Calculated properties

Within r²SCAN+D3(BJ)-ATM, ReMo2WSe8 [Pm] is found to have a formation energy of -0.56 eV/atom.
Within HSEsol, Al6Cu3Ni2Pt [Fmm2] is found to have a DOS within ~0.4 eV of E_F of 0.183 states/eV per atom.
Within r2SCAN, Al3NiRu4Ge2 [C2/m] is found to have a formation energy of -0.57 eV/atom.
Within SCAN, Cu3MnN [Pm-3m] is found to have a net spin moment of 0.89 μ_B/atom.
Ga2RuY6 [P31m] was studied in PBEsol (remark: doubtful: the average over energy may be far from the value at the Fermi level itself, and can even change the other way), where its DOS within ~0.4 eV of E_F equals 1.026 states/eV per atom.
Within HISS, a (001)-oriented AlAg surface [Fd-3m] (10.0 Å film) is found to have a work function Φ of 4.37 eV.
Within HSE06, TiNb2Mo3 [Cmm2] is found to have a DOS within ~0.2 eV of E_F of 0.788 states/eV per atom.
Within PBEsol, a (11-20)-oriented WTaC2 surface [P-6m2] (5.9 Å film) is found to have a work function Φ of 4.39 eV.
Within r2SCAN, a (11-20)-oriented ordered Mg0.4Zn0.6S0.4Te0.6 surface [R3m] (4.2 Å film) is found to have a calculated E_g of 3.11 eV.
Within HSE06, a (101)-oriented Rb2TeBr6 surface [I4/m] (6.2 Å film) is found to have a surface energy γ of 0.04 J m⁻².
Sn substituting for Ga (4-fold site) in Sr2Au4AgGa3 [C222] (1 in 9) was studied in HISS, where its DOS within ~0.4 eV of E_F equals 0.349 states/eV per atom.
Within PBEsol, CoRhTa2 [Pmmm] is found to have a cell volume per atom of 14.6 A^3/atom.
Within r2SCAN, Pd9ZrCa2 [P4/mmm] is found to have a DOS within ~0.4 eV of E_F of 0.586 states/eV per atom.
The (110) surface of SrCa3Ge2 [Pmc21] (8.5 Å film) was studied in r2SCAN, where its E_vac − E_CBM equals 2.17 eV.
Co replacing Pt (Co_Pt) in Ni4PtHf [F-43m] (1 in 4) was studied in PBEsol, where its spin polarization near the Fermi level equals -14.91 %, its net spin magnetization integrated over the cell equals 2.406 μ_B and its max. atomic spin moment m_s equals 1.649 μ_B.
Sn6NiCoFe4 [Immm] was studied in BLYP, where its DOS within ~0.4 eV of E_F equals 0.728 states/eV per atom, its spin polarization near the Fermi level equals -32.27 % and its max. atomic spin moment m_s equals 1.318 μ_B.
Within PET-MAD-S 1.6 (machine-learned potential), AgSi2As3 [Cc] is found to have a Voigt–Reuss–Hill shear modulus of 29.81 GPa, a Hill-averaged Young's modulus of 77.93 GPa, a highest phonon frequency at q = 0 for the cell used in the calculation of 414.5 cm-1, a ν_VRH of 0.307, a longitudinal acoustic velocity (polycrystalline average) of 4.723 km s⁻¹ and a transverse acoustic velocity v_T in polycrystalline form of 2.493 km s⁻¹.
The (110) surface of ScAu2Al [Fm-3m] (4.6 Å film) was studied in r2SCAN, where its calculated E_g equals 0.00 eV. Experimentally, bulk ScAu2Al (Fm-3m) has a band gap of 0 eV (a metal, no gap).
CoAuIn2Sb2 [R-3m] was studied in r2SCAN, where its formation energy equals -0.04 eV/atom.
Within r2SCAN, a (110)-oriented SnZrS4 surface [Imma] (10.3 Å film) is found to have an E_vac − E_CBM of 5.05 eV.
Within LDA, the (010) surface of CoGa2Al6 [Immm] (11.9 Å film) (remark: doubtful: it includes the strain energy of another functional's geometry) is found to have a surface energy γ of 1.37 J m⁻².
Zn3Cu2Ag [P4/mmm] was studied in r²SCAN+SOC, where its cell volume per atom equals 13.5 A^3/atom.
Within r2SCAN, a neutral vacant N site (Va_N) (site 7 of 8) in ordered Sc0.125In0.75Ga0.125N [Pm] (32-atom cell, from the pure elements) (remark: doubtful: it includes the strain energy of another functional's geometry) is found to have a ΔE_f of 2.53 eV.
Within PBEsol, Ge replacing Mo (Ge_Mo) (site 2 of 2) in β′-MoO3 [P21/c] (1 in 8) is found to have a substitution energy of 5.89 eV.